First-principles data

PET-OMAD-S (machine-learned potential) predicts that Sr2MgCrO6 (I4/m) has a frequency of the lowest Γ-point optical mode (negative values denote imaginary frequencies) of 20.61 cm-1.
BEEF-vdW predicts that bismuth oxyselenide (I4/mmm) has an average volume per atom of 20 A^3/atom. In the lab, Bi2O2Se (I4/mmm) shows a volume of 18.49 Å³/atom (diffraction).
GGA-PBEsol gives GeSi$_{2}$Sn$_{3}$ (Imm2) (biaxially strained by -1.5% in the (001) plane) a frequency of the lowest Γ-point optical mode (negative values denote imaginary frequencies) of 55.20 cm-1.
HSE predicts that AlGaLa (Amm2) (remark: doubtful: it includes the strain energy of another functional's geometry) has an enthalpy of formation of -0.7 eV/atom.
AFQMC predicts that ClF$_{2}$Rb (R$\bar{3}$m) has an atomisation energy per atom of 2.694 eV/atom.
GGA-PBEsol gives zinc-blende ZnS (F-43m) (+1% uniaxial strain along [110]) (remark: without LO-TO splitting) a highest-frequency Γ mode without LO–TO splitting of 280 cm-1. Experimentally, unstrained ZnS (F-43m) has a highest zone-centre phonon of 277.5 cm⁻¹ (16 K, Raman scattering).
r²SCAN predicts that orthorhombic perovskite potassium niobium oxide (biaxially strained by -2.4% in the (001) plane) has a static dielectric constant κ of 30. When unstrained KNbO3 (Amm2) is measured, the static permittivity is 1000 (component relevant to r42).
HSE03 predicts that Cu$_{2}$In$_{3}$TiZr$_{2}$ (Amm2) has a density of states within about 0.2 eV of the Fermi energy of 0.373 states/eV per atom, a degree of spin polarisation around E$_{F}$ of -18.34 % and a highest spin moment of any atom of 0.833 μB.
GGA-PBEsol gives Ge$_{2}$NbSb$_{2}$Zr (P4mm) an elastic constant C$_{33}$ of 247.1 GPa, an elastic constant C$_{44}$ of 91.83 GPa, a Drude plasma energy ħω_p averaged over directions of 3.043 eV, a ħω_p,ab of 3.535 eV, an unscreened plasma frequency along c of 1.670 eV and a ρ$_{0λ}$ averaged over transport directions of 27.52 10⁻¹⁶ Ω m².
HISS gives VSTe (R-3m) (remark: doubtful) a total magnetic moment per atom of 0.5 μ_B/atom.
HSE predicts that HfPd$_{2}$Pt (I4/mmm) (remark: without LO-TO splitting) has a highest-frequency Γ mode without LO–TO splitting of 187 cm-1.
HISS predicts that F$_{6}$FeFr (R$\bar{3}$) has a bulk modulus K of 6 GPa.
MACE-MPA-0 (machine-learned potential) gives Cu$_{3}$LaLuSc (I4/mmm) (remark: without LO-TO splitting) a highest-frequency Γ mode without LO–TO splitting of 175 cm-1.
GGA-PBEsol gives RuPdZn2 (P4/mmm) a density of states within about 0.2 eV of the Fermi energy of 0.864 states/eV per atom, an average v$_{F}$ of 3.435 10⁵ m/s, a G$_{H}$ of 68.69 GPa, a Young's modulus (Voigt–Reuss–Hill average) of 183.9 GPa, an elastic constant C$_{11}$ of 309.8 GPa and an elastic constant C$_{12}$ of 85.07 GPa.
MACE-MPA-0 (machine-learned potential) predicts that AgCuZn$_{4}$ (P4/mmm) (remark: without LO-TO splitting) has a highest-frequency Γ mode without LO–TO splitting of 197 cm-1.
LAK gives ClLi$_{2}$RbSe (I4mm) a directional harmonic mean hole mass ⟨1/m$_{h}$*⟩⁻¹ of 1.819 m_e.
GGA-PBEsol predicts that C$_{5}$NbVW$_{3}$ (P3m1) has a resistivity ρ at 300 K of 44 micro-ohm cm.
GGA-PBEsol gives BaLiP (P6$_{3}$/mmc) an enthalpy of formation of -0.9 eV/atom.
SCAN+rVV10 predicts that BaOTeZn (P6$_{3}$mc) has an effective mass of electrons of 0.19 m_e.
DFT-LDA gives MnRuTaTi (Cmm2) a density of states within about 0.4 eV of the Fermi energy of 0.358 states/eV per atom.
r²SCAN predicts that Ba$_{2}$Zn (I4/mmm) has a bulk resistivity × MFP, basal plane of 15.84 10⁻¹⁶ Ω m² and an out-of-plane (c-axis) ρλ product of 23.58 10⁻¹⁶ Ω m².
r2SCAN+rVV10 predicts that PtS$_{3}$Se$_{5}$Sn$_{3}$ (P3m1) has a length of lattice vector a of 3.733 angstrom, a c lattice constant of 23.68 angstrom, a theoretical density of 6.055 g cm⁻³ and a mean distance to the closest neighbouring atom of 2.601 angstrom.
r²SCAN predicts that vanadia (Cc) has an average volume per atom of 17 A^3/atom. Measurements on V2O5 (Pmmn) find a volume of 12.65 Å³/atom (diffraction).
r²SCAN predicts that α-elemental boron (R$\bar{3}$m) (at 5 GPa) has a ΔV/V of -2.211 %.
SevenNet-l3i5 (machine-learned potential) predicts that AsB$_{4}$N$_{2}$P (R3m) (ε_[11$\bar{2}$0] = +0.8%, uniaxial) (remark: without LO-TO splitting) has a highest-frequency Γ mode without LO–TO splitting of 1088 cm-1.
HSE gives Mn2GaC MAX phase (P63/mmc) a polycrystalline shear wave velocity of 3.705 km s⁻¹ and a θ$_{D}$ from the mean sound velocity of 526.8 K.
r2SCAN+SOC predicts that Sr4AuGa (P4/mmm) has a density of states within about 0.2 eV of the Fermi energy of 0.817 states/eV per atom.
r²SCAN gives CN$_{3}$TaV$_{3}$ (P4mm) (same cell size and shape as TaNb$_{3}$CN$_{3}$) (remark: doubtful) a density of states within about 0.2 eV of the Fermi energy of 0.451 states/eV per atom, a degree of spin polarisation around E$_{F}$ of 18.08 % and a highest spin moment of any atom of 1.715 μB.
PET-MAD-S 1.6 (machine-learned potential) predicts that Ca$_{2}$PSbSn$_{2}$ (P4mm) has a frequency of the lowest Γ-point optical mode (negative values denote imaginary frequencies) of 30.63 cm-1.
r²SCAN predicts that BiIrO$_{6}$Sr$_{2}$ (P$\bar{1}$) (remark: not the ground state; doubtful) has a longitudinal wave velocity of the polycrystalline aggregate of 4.824 km s⁻¹, a polycrystalline shear wave velocity of 2.155 km s⁻¹ and a θ$_{D}$ from the mean sound velocity of 298.1 K.
PET-OMAD-S (machine-learned potential) predicts that AlLaSSe (Pm) has a frequency of the lowest Γ-point optical mode (negative values denote imaginary frequencies) of 97.53 cm-1.
PBE0 gives AlAs$_{3}$Ga$_{3}$Sb (Pm) (remark: doubtful: it includes the strain energy of another functional's geometry) a ΔE$_{mix}$ vs. Pm Ga$_{3}$AlAs$_{4}$ and Pm Ga$_{3}$AlSb$_{4}$ of 16.96 meV per atom.